Computed values

At the r2SCAN meta-GGA level, Cd2Mg3ZnSe6 (P1) (remark: without LO-TO splitting) shows a highest phonon wavenumber at q = 0 (without LO–TO splitting) of 295 cm⁻¹.

At the PET-OMat-S (machine-learned potential) level, YRuGeSi2 (Fmm2) shows a volume per atom of 17.8 A^3/atom.

At the BLYP level, the magnesium copper boride MgCu3B (Pm-3m) (lattice parameters set to MgNi3B values) shows a computed energy band gap of 0.00 eV.

At the r²SCAN+rVV10 level, SrCr2C2 (I4/mmm) (-1% biaxial strain in the (001) plane) shows a magnetization M of 0.72 μB per atom.

According to GW (G₀W₀@r²SCAN), Ga2TeSe (P-6m2) (+2.4% uniaxial strain along [11-20], other dimensions held) has a computed minimum direct band gap of 1.071 eV. Measurements on GaTe0.5Se0.5 (alloy, monoclinic, C2/m) find a band gap of 1.8 eV (nanostructure, photoluminescence).

According to Hartree-Fock+SOC, GaGeP (P3m1) has a volume per atom of 22.2 A^3/atom.

At the MS1 level, Zr6CO2 (P-31m) shows a density of states N(E) averaged over approximately EF ± 0.2 eV of 0.830 states/eV per atom.

At the r2SCAN meta-GGA level, HfThCl8 (I-4m2) (+0.5% biaxial strain in the (110) plane) shows a lowest zone-center optical phonon frequency (negative if imaginary) of 34.38 cm⁻¹, an average high-frequency dielectric constant of 3.809 and a mean long-wavelength refractive index of 1.952.

At the DFT (PBEsol) level, the potassium indium selenide KInSe (Cmcm) shows a Hill shear modulus of 13.33 GPa, a Young's modulus (Voigt–Reuss–Hill average) of 34.11 GPa, a Poisson's ratio (Hill) of 0.280, a vL (polycrystal) of 3.227 km/s, a transverse acoustic velocity vT in polycrystalline form of 1.785 km/s and a Debye temperature from elastic constants of 188.8 K.

At the DFT (PBEsol) level, PbSiCSn (P3m1) shows a compression modulus of 59 GPa.

At the DFT (PBEsol) level, BGe2P (I-42d) shows a compression modulus of 107 GPa.

At the bond-order (force field) level, Cd6TeSe5 (Cm) shows a transverse acoustic velocity vT in polycrystalline form of 1.822 km/s and a Debye temperature from elastic constants of 199.0 K.

According to BEEF-vdW, TaZr2S5Se (P3m1) has a density of states N(E) averaged over approximately EF ± 0.2 eV of 0.363 states/eV per atom.

At the DFT (PBEsol) level, the cadmium lead sulfide Cd4PbS5 (R3m) shows a volume per atom of 26.4 A^3/atom.

At the DFT (PBEsol) level, Nb2Mo2CN3 (Pm) shows a Debye temperature from elastic constants of 787.4 K.

According to DFT (PBEsol), W2Ti (Cmmm) has a ρ(300 K) of 14.1 μΩ·cm.

According to LDA+SOC, the indium hafnium nitride In2HfN3 (P-3m1) has a density of states N(E) averaged over approximately EF ± 0.2 eV of 0.303 states/eV per atom.

According to M06-SX, the cadmium lanthanum vanadium oxide CdLa2VO6 (R-3) (lattice parameters set to MgLa2VO6 values) has a highest spin moment of any atom of 0.961 μB.

According to rev-vdW-DF2, Bi2S2Se (R-3m) has an orientationally averaged effective hole mass (harmonic average) of 0.255 m_0, a Hill shear modulus of 23.14 GPa, a Young's modulus (Voigt–Reuss–Hill average) of 57.61 GPa, an elastic stiffness constant C11 of 87.25 GPa and an elastic stiffness constant C12 of 26.54 GPa.

At the DFT-LDA level, AgCu intermetallic (P63/mmc) (remark: doubtful: the cell is unstable against strain in DFT) shows an elastic stiffness constant C11 of 105.9 GPa, an elastic stiffness constant C12 of 150.1 GPa, an elastic stiffness constant C13 of 90.65 GPa, an elastic stiffness constant C33 of 174.3 GPa and an elastic stiffness constant C44 of 43.64 GPa.

At the r2SCAN meta-GGA level, BaPbBiTaO6 (Cm) shows an orientationally averaged effective hole mass (harmonic average) of 0.544 m_0.

According to r²SCAN+rVV10, B1 lead telluride (+2.4% [111] uniaxial strain) has an E_strained − E_unstrained of 2.474 meV per atom and a σ_uniaxial (tensile > 0) of 1.004 GPa.

At the r²SCAN+SOC level, PbSi4C (Imm2) (-3.6% [010] uniaxial strain) shows a volume per atom of 18.8 A^3/atom.

At the DFT (PBEsol) level, Sc2Ta3TiFe6 intermetallic (I4mm) shows a computed energy band gap of 0.00 eV.